| compound | space group | system | theory | remark | result | measured |
|---|---|---|---|---|---|---|
| CoPdSi4 | R-3m | - | PET-OMat-S (machine-learned potential) | - | average volume per atom 14 Å³ per atom | - |
| In2SnBr2I4 | C2/m | - | HSE | - | calculated minimum direct band gap 1.383 eV; harmonic average of the effective mass of holes over crystal directions 1.326 mₑ | - |
| CdHg3Se3Te | Amm2 | - | HSE | - | enthalpy of formation -0.4 eV atom⁻¹ | - |
| Hf3VCo4 | P4/mmm | - | N12 | - | magnetic moment per atom 0.5 Bohr magnetons per atom | - |
| ZrTiNi2Ge2 | Pmn21 | on the lattice of HfZrNi2Ge2 | GGA-PBEsol | doubtful: the average over energy may be far from the value at the Fermi level itself, and can even change the other way | density of states within about 0.4 eV of the Fermi energy 0.554 states/eV per atom | - |
| Cu5In2 | Cccm | - | GGA-PBEsol | - | enthalpy of formation 0.0 eV atom⁻¹ | - |
| NbCrP | P-62m | - | GGA-PBEsol | - | enthalpy of formation -0.8 eV atom⁻¹ | - |
| Cs2ZnSnTeSe3 | Cm | - | GGA-PBEsol | - | average volume per atom 33 Å³ per atom | - |
| Al5Sb3Se3 | Pmm2 | - | DFT-LDA | - | average electron effective mass 0.20 mₑ | - |
| Sn3HfS3Se5 | P3m1 | +1% biaxial strain in the (0001) plane | r2SCAN+rVV10 | - | calculated minimum direct band gap 1.389 eV | - |
| PdNi6Cu2In3 | P3m1 | - | GGA-PBEsol | - | a 4.173 angstrom; unit-cell parameter c 10.49 angstrom; density 9.762 g/cm3; mean distance to the closest neighbouring atom 2.509 angstrom | - |
| BaAg2SiO3Se | Cmm2 | +2% biaxial strain in the (100) plane | HSE | - | calculated minimum direct band gap 1.494 eV; E(ε) − E(0) 3.116 meV per atom; mean in-plane stress σ∥ (positive = tensile) 1.319 GPa | - |
| Sn3P4 | P-43m | +1.6% biaxial strain in the (111) plane, other dimensions held | mBJ | doubtful | average electron effective mass 0.27 mₑ | - |
| C10H10Cl6IN2P | C2/m | - | r2SCAN+D3(BJ) | - | calculated bandgap energy 2.2 eV | - |
| BiF3 | P63/mmc | - | HSE | - | average volume per atom 13 Å³ per atom | BiF3 (Fm-3m): volume 12.10 Å³/atom (295 K, diffraction) |
| Ni2PdSn | Ama2 | at 4 GPa | DFT-LDA | - | density of states within about 0.2 eV of the Fermi energy 0.526 states/eV per atom | - |
| Ti3RuZn2 | P4/mmm | +2% uniaxial strain along [001] | HSE | - | density of states within about 0.2 eV of the Fermi energy 0.227 states/eV per atom | - |
| Ag3SF2 | Immm | - | r2SCAN+rVV10 | - | density of states within about 0.2 eV of the Fermi energy 0.297 states/eV per atom | - |
| V3Te2Se4 | Cm | -2% uniaxial strain along [010] | r2SCAN+D3(BJ) | - | maximum first-shell Te–neighbour separation r_max 2.770 angstrom; mean transverse normal strain 0.713 % | - |
| SrZnSn2 | Cmcm | - | r²SCAN | - | average volume per atom 27 Å³ per atom | - |
| Sc2GeO4 | Fd-3m | at 4 GPa | BEEF-vdW | - | average volume per atom 13 Å³ per atom | - |
| YCuP2S6 | P-31c | - | r2SCAN+D3(BJ) | - | average volume per atom 21 Å³ per atom | - |
| MoPt3Co2 | P-6m2 | - | AM05 | - | magnetic moment per atom 0.7 Bohr magnetons per atom | - |
| ReMo3S8 | Imm2 | - | r2SCAN+D3(BJ)-ATM | doubtful: it includes the strain energy of another functional's geometry | enthalpy of formation -0.9 eV atom⁻¹ | - |